Computed values

r2SCAN+rVV10 run on SrSbF5 [Pbcm] finished: formation energy per atom = -3.31 eV per atom
DFT-r2SCAN run on orthorhombic Cd1 Cl4 Li2 [Imma, No. 74] finished: formation energy per atom = -1.77 eV per atom
DFT-HSE06 run on orthorhombic O2 Pr2 S3 Sn1 [Pnma, No. 62] finished: formation energy per atom = -2.15 eV per atom
r2SCAN+rVV10 run on trigonal Ga1 S3 Sc1 [P-3m1, No. 164] finished: formation energy per atom = -1.48 eV per atom
DFT-r2SCAN run on tetragonal Al4 Ca1 W2 [I4/mmm, No. 139] finished: formation energy per atom = -0.19 eV per atom
DFT-r2SCAN run on trigonal Ir2 Rh1 Sn3 Th3 [P3m1, No. 156] finished: formation energy per atom = -0.83 eV per atom
r2SCAN+rVV10 run on orthorhombic F1 O3 Re1 [Cmc21, No. 36] finished: formation energy per atom = -1.83 eV per atom
DFT-r2SCAN run on hexagonal Ca6 Ir1 Pt2 [P-62m, No. 189] finished: formation energy per atom = -0.66 eV per atom
DFT-r2SCAN run on LaRu2Al2B [P4/mmm] finished: formation energy per atom = -0.69 eV per atom
DFT-r2SCAN run on MgBe2O3 [Cmc21] finished: formation energy per atom = -2.92 eV per atom
r2SCAN+rVV10 run on monoclinic Br2 O1 Ti1 [C2, No. 5] finished: formation energy per atom = -2.06 eV per atom
DFT-r2SCAN run on monoclinic Ca1 Hf1 O5 Si1 [C2/c, No. 15] finished: formation energy per atom = -3.47 eV per atom
DFT-r2SCAN run on CaAl2ThO6 [Pmn21] finished: formation energy per atom = -3.56 eV per atom
DFT-r2SCAN run on orthorhombic Cu1 Mg2 [Fddd, No. 70] finished: formation energy per atom = -0.10 eV per atom; vs observed: formation enthalpy = -29.41 kJ/mol (calorimetry)
DFT-r2SCAN run on trigonal Co1 Ga3 Ni1 [P3m1, No. 156] finished: formation energy per atom = -0.30 eV per atom
DFT-r2SCAN run on trigonal Ba2 O6 Rh1 Ta1 [P-3m1, No. 164] finished: formation energy per atom = -2.61 eV per atom
r2SCAN+rVV10 run on monoclinic Cl2 Cr1 [C2/m, No. 12] finished: formation energy per atom = -1.45 eV per atom; vs observed: Cl2 Cr1 (orthorhombic, Pnnm): formation enthalpy = -395.4 kJ/mol (298 K)
r2SCAN+rVV10 run on monoclinic Cs1 Pd1 Te1 [P21/c, No. 14] finished: formation energy per atom = -0.79 eV per atom
r2SCAN+U run on orthorhombic Cr1 Fe1 K4 O8 [Pmn21, No. 31] finished: formation energy per atom = -1.75 eV per atom
DFT-r2SCAN run on C49 ZrSi2 finished: formation energy per atom = -0.66 eV per atom; vs observed: formation enthalpy = -159.5 kJ/mol (orthorhombic)
r2SCAN+rVV10 run on tetragonal Ge1 In1 Li1 O4 [P4122, No. 91] finished: formation energy per atom = -1.99 eV per atom
DFT-r2SCAN run on K8OBr6 [Fm-3m] finished: formation energy per atom = -1.82 eV per atom
r2SCAN+rVV10 run on monoclinic Br2 N2 Ti1 Zr1 [P2/c, No. 13] finished: formation energy per atom = -1.75 eV per atom
r2SCAN+rVV10 run on cubic Ca1 Cl6 Cs2 Sn1 [Fm-3m, No. 225] finished: formation energy per atom = -2.18 eV per atom